Computed values

* hexagonal LaI3 (P63/m): PBE density 5.221 g/cm³, mean distance to the nearest neighbour 3.298 Å, lattice constant a 9.089 Å, lattice constant c 4.620 Å, mean distance from the I site to its 11 nearest neighbours 3.828 Å [expt.: LaI3 (orthorhombic, Cmcm): density = 5.6 g/cm³ (298 K)]
* rhombohedral ordered Sc0.75In0.25N (R-3m), +2.4% uniaxial strain along [1-100]: LAK computed smallest direct gap 2.203 eV
* orthorhombic CoZnSnO4 (Imma): PBE+U magnetic moment 0.0 μB/atom
* tetragonal CuBiOTe (P4/nmm): PBE density of states within about 0.2 eV of the Fermi level 0.091 states/eV per atom
* tetragonal BaAg2O2 (I41/amd): MACE-MPA-0 (machine-learned potential) formation energy -1.2 eV/atom
* rhombohedral SnZnO2 (R-3m): rev-vdW-DF2 lattice constant a 3.505 Å, lattice constant c 34.83 Å, density 5.811 g/cm³, mean distance to the nearest neighbour 2.108 Å
* antifluorite Mg2Ge (Fm-3m): PET-OMAD-S (machine-learned potential) longitudinal speed of sound in a polycrystal 5.526 km/s, transverse speed of sound in a polycrystal 3.358 km/s, elastic Debye temperature 397.7 K [expt.: Debye temperature = 363 K]
* monoclinic Ge3SeTe2 (C2/m), at 3 GPa: r2SCAN lattice constant a 7.059 Å, lattice constant b 12.23 Å, lattice constant c 7.047 Å, density 6.395 g/cm³, mean distance to the nearest neighbour 2.837 Å, shortest distance from Se to its first shell of neighbours 2.807 Å
* hexagonal Ba3P (P63/mcm): LDA (remark: without LO-TO splitting) highest zone-center phonon 260 cm-1
* orthorhombic RuTaO4 (Cmmm): r2SCAN magnetic moment 0.2 μB/atom
* orthorhombic ordered Ta0.5Nb0.5O2 (Pmn21): LDA (remark: doubtful: it includes the strain energy of another functional's geometry) formation energy -3.1 eV/atom
* cubic SrCd3F8 (Pm-3m), at 6 GPa: PBEsol volume 13 Å³/atom
* WMn (Cmmm): LDA density of states at the Fermi level 0.916 states/eV per atom, mean Fermi velocity 4.448 10⁵ m/s, spin polarisation near the Fermi level 37.76 %, largest spin moment on one atom 1.284 μB
* orthorhombic ZrNbCrN3 (Imm2): PBEsol computed band gap 0.0 eV
* orthorhombic CuSbF4 (Cmmm), at 3 GPa: PBEsol lattice constant a 6.846 Å, density 5.119 g/cm³, change in volume -4.143 %
* orthorhombic ordered Sn0.25Si0.75C (Amm2), +4.5% uniaxial strain along [001]: r2SCAN computed band gap 0.9 eV
* orthorhombic Cd3SbAs (Cmme), at 3 GPa: PBEsol density of states within about 0.2 eV of the Fermi level 0.281 states/eV per atom
* γ′-Fe4C (Pm-3m): r2SCAN density of states at the Fermi level 0.652 states/eV per atom, spin polarisation near the Fermi level -61.94 %, largest spin moment on one atom 3.130 μB
* LuTlTe2 (I4/mcm): PBEsol computed band gap 0.9 eV
* monoclinic NaZnO4 (P2/m), +0.75% uniaxial strain along [010]: LDA density of states within about 0.2 eV of the Fermi level 0.719 states/eV per atom, energy relative to the unstrained cell 0.234 meV/atom, uniaxial stress, positive in tension 0.563 GPa
* monoclinic Ti4PtNi3Si4 (Pm), +2.4% biaxial strain in the (001) plane: PBEsol volume 14 Å³/atom
* trigonal B2CS (P3m1): LDA (remark: doubtful: it relaxed to a cell whose proportions differ from the given one's by over 8%) volume 9 Å³/atom
* monoclinic ordered GeS0.5Se1.5 (C2): PBE volume 29 Å³/atom
* cubic Pd2Si (Fm-3m), +1% biaxial strain in the (001) plane: PBE density of states within about 0.2 eV of the Fermi level 0.507 states/eV per atom, mean Fermi velocity 6.296 10⁵ m/s, energy relative to the unstrained cell -1.694 meV/atom, mean in-plane stress, positive in tension 0.021 GPa
* orthorhombic Mg2ZnO3 (Pmmm): PBEsol computed smallest direct gap 2.568 eV
* CdFeF4 (P4/mmm): MACE-MPA-0 (machine-learned potential) highest zone-centre vibration of the computed cell 431.0 cm⁻¹
* NiAs-type MoN (P63/mmc), at 7.5 GPa: PET-OMat-S (machine-learned potential) lowest optical phonon at the zone centre (negative if imaginary) 162.6 cm⁻¹
* tetragonal YTaO4 (P-4m2): PET-OMat-S (machine-learned potential) volume 12 Å³/atom [expt.: YTaO4 (P2/c): volume = 12.22 Å³/atom (diffraction)]
* orthorhombic Y2Ni3Ge4 (Cmce): PBE lattice constant a 5.570 Å, lattice constant b 14.51 Å, lattice constant c 7.256 Å
* rhombohedral ordered Mg0.5Cd0.5S0.5Se0.5 (R3m), +1.2% uniaxial strain along [0001]: HSE06@PBE computed band gap 2.6 eV
* rhombohedral ordered ZnSn0.5Ge0.5O3 (R3), +2.4% biaxial strain in the (0001) plane: LDA mean in-plane stress, positive in tension 9.624 GPa
* tetragonal Sr2HfRuO6 (I4/m), +3.38% shear strain between [110] and [001]: PBE largest spin moment on one atom 1.401 μB